Calculated properties

* Rb$_3$AuC$_4$N$_4$ [R3c, No. 161], on the lattice of K3AuC4N4: evGW@r²SCAN computed band gap 7.58 eV
* cinnabar (mercury sulfide) [P3$_2$21, No. 154]: evGW0@r²SCAN computed band gap 2.51 eV [experiment: band gap = 2.0 eV]
* CaMn$_2$Si$_2$N [I4/mmm, No. 139]: LDA (remark: not the ground state) computed band gap 0.00 eV
* CaZn$_2$Al$_2$ [I4/mmm, No. 139]: GGA-PBEsol computed band gap 0.00 eV
* BeInAlTeSe$_3$ [P1, No. 1]: PBE0 computed band gap 2.76 eV
* KZn2AlO4 [I-42m]: HSE06 computed band gap 3.58 eV
* CdHg$_2$ZnTe$_4$ [P-4m2, No. 115], +1% biaxial strain in the (110) plane: r²SCAN+rVV10+SOC (remark: doubtful: the gap is so narrow that the bands may be crossed or inverted) computed band gap 0.12 eV
* AcInTe$_2$ [P2$_1$/m, No. 11]: HSE06 computed band gap 1.73 eV